Calculated properties

Task: estimate the r²SCAN+rVV10 result for Cr3Si-type Nb3Sb ((111) biaxial strain, ε = -2%).
Answer: average DOS within approximately ±0.2 eV of the Fermi level 0.479 states/eV per atom

Task: estimate the PBE+SOC result for rock-salt TiN (Fm-3m).
Answer: heat of formation -1.72 eV atom⁻¹
In experiments on it, the formation enthalpy is -338 kJ/mol, or -1.75 eV/atom (cubic, 298 K).

Q: What does PBEsol give for an atomically thin sheet of S4 Sn1 W1?
A: The average nearest-neighbor distance is 2.427 Å, the z_max − z_min of the atomic positions is 2.848 Å, the cell parameter a is 3.422 Å, the unit-cell parameter b is 6.493 Å and the average of the 6 shortest interatomic distances from the W site is 2.409 Å.

Q: What does MACE-MPA-0 (machine-learned potential) give for Ac2 Sn1 Zn1 (No. 225)?
A: The polycrystalline shear modulus in the Voigt-Reuss-Hill approximation is 12.04 GPa, the Hill-averaged Young's modulus is 32.55 GPa, the elastic stiffness constant C11 is 46.82 GPa, the elastic stiffness constant C12 is 31.52 GPa, the elastic stiffness constant C44 is 16.32 GPa and the Hill-averaged Poisson ratio is 0.352.

Task: estimate the SevenNet-l3i5+D3(BJ) (machine-learned potential) result for Cl8 Sc1 Ta1 (No. 3).
Answer: polycrystalline shear modulus in the Voigt-Reuss-Hill approximation 6.98 GPa and Hill-averaged Young's modulus 17.53 GPa

Task: estimate the PBEsol result for cotunnite-type PbF2 ((001) biaxial strain, ε = +3.6%).
Answer: atomic volume 16.3 Å³ per atom
Experiment gives unstrained PbF2 (Pnma) a volume of 16.01 Å³/atom (diffraction).

Q: What does PBEsol give for Al6 N5 Sb1 (No. 156)?
A: The average DOS within approximately ±0.4 eV of the Fermi level is 0.105 states/eV per atom.

Task: estimate the SevenNet-l3i5+D3(BJ) (machine-learned potential) result for willemite-II Si3N4 (No. 220).
Answer: atomic volume 9.6 Å³ per atom
Measurements on Si3N4 (P63/m) find a volume of 10.39 Å³/atom (150 K, diffraction).

Q: What does GFN1-xTB (tight binding) give for Ga1 In5 N6 (No. 156) (uniaxial strain ∥ [0001]: +1.2%)?
A: The atomic volume is 16.6 Å³ per atom.

Task: estimate the PBE result for Fe5 Ge2 Hf1 Sn2 (No. 8) ((100) biaxial strain, ε = +1%).
Answer: maximum first-shell Ge–neighbour separation r_max 3.091 Å and relative change in the (100) interplanar spacing -0.647 %

Q: What does PBE give for Co5 Cu1 (No. 164) ((0001) biaxial strain, ε = +1.6%)?
A: The relative change in the (0001) interplanar spacing is -0.920 %.

Task: estimate the PBEsol result for quartz (SiO2) (No. 154).
Answer: atomic volume 12.1 Å³ per atom
Experiment gives SiO2 (P3221) a volume of 12.56 Å³/atom (diffraction).

Task: estimate the PBEsol result for Ge1 N4 Si2 (No. 11) (pressurized to 5 GPa).
Answer: cell parameter a 7.678 Å, unit-cell parameter b 2.946 Å, lattice parameter c 7.717 Å, calculated density 4.045 g/cm³, average nearest-neighbor distance 1.737 Å and shortest N–neighbor distance in the first coordination shell 1.721 Å

Q: What does LDA give for W2AlNi (Pmm2) (at 8 GPa)?
A: The electronic density of states at the Fermi level N(E_F) is 0.961 states/eV per atom and the ⟨v_F⟩ is 2.712 10⁵ m/s.

Task: estimate the PBE result for tetragonal PbTiO3 (No. 99) (remark: doubtful: it relaxed to a cell whose proportions differ from the given one's by over 8%).
Answer: direction-averaged hole mass m_h (harmonic mean) 0.586 m_0

Q: What does PBEsol give for Bi1 Li2 Nb1 Se6 (No. 83) (pressurized to 0.5 GPa)?
A: The volume change is -0.871 %.